| formula | space group | case | theory | remark | result | experiment |
|---|---|---|---|---|---|---|
| Hf₄Mn | No. 87 | substitutional titanium on the hafnium site, 1/20 substitution | DFT-HSE06 | - | energy of substitution 0.07 eV | - |
| TiSn3S8 | P-3m1 | Br substituting for S (site 3 of 4), 1 in 24 | DSH | doubtful | net spin magnetic moment per cell 0.500 μ_B; maximum local spin moment 0.065 μ_B | - |
| Rb2ReCl6 | Fm-3m | (111) surface, 5.7 Å film | r2SCAN+D3(BJ) | not the ground state | magnetization M 0.33 Bohr magnetons per atom | - |
| TiNb₄Ge₃ | No. 140 | - | DFT-PBEsol | without LO-TO splitting | ω_max(Γ) 353 cm^-1 | - |
| NbMo₅ | No. 12 | (010) surface, film 8.9 angstroms in thickness | HSE03 | - | theoretical energy gap 0.00 eV | - |
| Ba₂WO₅ | No. 62 | substitutional selenium on the oxygen site (site 3 of 4), 1/20 substitution | SOGGA | - | theoretical max. energy gap near E_F 1.863 eV; theoretical occupied-unoccupied gap 1.863 eV | undoped Ba2WO5 (Pnma): band gap 3.9 eV (powder, UV-vis diffuse reflectance) |
| TiCo2Al | Imm2 | (100) surface, 9.2 Å film | DFT-PBEsol | doubtful: a missing or small moment may come from starting with too little spin, or none | electron work function 4.46 eV | - |
| CaInBr₃ | - | (010)-oriented film, around 14 angstroms thick, outermost indium swapped out for lithium | DFT-PBEsol | - | ionization potential (IP) 6.01 eV | - |
| LaCuS₂ | No. 166 | - | PBEsol0 | - | theoretical energy gap 3.99 eV | - |
| Ga₄AlP₂As₃ | No. 1 | neutral gallium vacancy defect (site 3 of 4), 30-atom supercell, referenced to the pure elements | DFT-PBEsol | doubtful | E_f 3.71 eV | - |
| TiO2-II | Pbcn | (110) surface, 3.5 Å film | vdW-DF-C09 | - | ionization potential (IP) 7.52 eV | TiO2 (P42/mnm): ionisation energy 8.2 eV ((110) face) |
| M-GdNbO₄ | - | substitutional platinum on the niobium site, 1/4 substitution | DFT-r2SCAN | - | net spin magnetic moment per cell 29 μ_B; maximum local spin moment 6.936 μ_B | - |
| Ga₄P₂AsSb | No. 6 | neutral gallium antisite on the arsenic site, supercell of 32 atoms | DFT-r2SCAN | - | mean outward NN displacement Δr around the defect -0.041 Å; maximum displacement of a host atom from its unrelaxed position 0.157 Å | - |
| SC16 GaAs | Pa-3 | Cl substituting for As, 1 in 16 | DFT-r2SCAN | - | length of lattice vector a 6.989 Å; average distance from the dopant site to its 4 nearest neighbors 2.848 Å; volumetric strain based on volume per atom 1.202 % | - |
| InAl₇P₅As₃ | No. 8 | neutral arsenic vacancy defect (site 2 of 3), supercell of 32 atoms | DFT (LDA) | doubtful | net spin magnetic moment per cell 0.001 μ_B; maximum local spin moment 0.000 μ_B | - |
| ScPd₂Sn | - | (101̄0)-oriented film, thickness ≈ 12 Å, indices referred to the ordered cell, Ag substituted for the outermost Pd | DFT-PBEsol | - | DOS near E_F (about ±0.2 eV) 0.603 states/eV per atom | - |
| H₂MnOCl₂ | No. 62 | substitutional phosphorus on the oxygen site, P doping level: 25% | SCAN | doubtful: the moment doesn't fit the electron count, so bands are partly filled on this k-mesh | net spin magnetic moment per cell 20.2 μ_B; maximum local spin moment 4.545 μ_B | - |
| Ca₂AsH | No. 63 | substitutional lead on the calcium site (12-fold site), 1/16 substitution | DFT-HSE06 | doubtful: it includes the strain energy of another functional's geometry | energy of substitution 2.78 eV | - |
| BaRh2GeP | I4mm | (100) surface, 8.0 Å film | HSE12s+SOC | - | theoretical energy gap 0.00 eV | - |
| Se₂S | No. 4 | substitutional arsenic on the selenium site (site 2 of 2), 1/24 substitution | GW (G0W0 from r2SCAN) | doubtful | theoretical max. energy gap near E_F 1.219 eV | - |
| Ti₆V₆Cr₂Cu | No. 69 | - | MACE-MPA-0 (machine-learned potential) | - | bulk modulus B_0 124 GPa | - |
| Zr₂GaC | No. 166 | - | PET-MAD-S 1.6 (machine-learned potential) | - | bulk modulus B_0 127 GPa | - |
| BaSrBiF2 | I4mm | neutral F interstitial, 25-atom cell | DFT-PBEsol | doubtful: a reported test of magnetic order or of stability may not show what is said of it | DOS near E_F (about ±0.4 eV) 0.085 states/eV per atom | - |
| ScNi4As2 | P42/mnm | neutral As vacancy, 28-atom cell, from the pure elements | MACE-MPA-0 (machine-learned potential) | - | E_f 2.68 eV | - |
| Y4Ag2ZnAl | R-3m | (10-10) surface, 4.4 Å film | HISS | - | theoretical energy gap 0.00 eV | - |
| Rh₂Co₃ | No. 166 | - | DFT-r2SCAN | - | magnetization M 1.47 Bohr magnetons per atom | - |
| TaSn₂S₄Se₂ | No. 12 | neutral tantalum antisite on the tin site, supercell of 27 atoms | rVV10 | - | DOS near E_F (about ±0.4 eV) 0.293 states/eV per atom | - |
| MgLi₂SiSe₄ | No. 121 | - | DFT (LDA) | - | electron effective mass 0.23 mₑ | - |
| TaVO5 | Pnma | Nb substituting for Ta, 1 in 4 | DFT-PBEsol | - | energy of substitution 0.69 eV | - |
| W2RuIr4Cu | P3m1 | - | DFT-HSE06 | - | theoretical energy gap 0.00 eV | - |
| MgCrPd₆ | No. 123 | neutral hydrogen interstitial, 32-atom supercell, referenced to the pure elements | PET-OMat-S (machine-learned potential) | - | E_f -0.27 eV | - |
| Hf₅Ru₄Ni | No. 123 | (110) surface, film 9.0 angstroms in thickness | mTASK | - | electron work function 3.90 eV | - |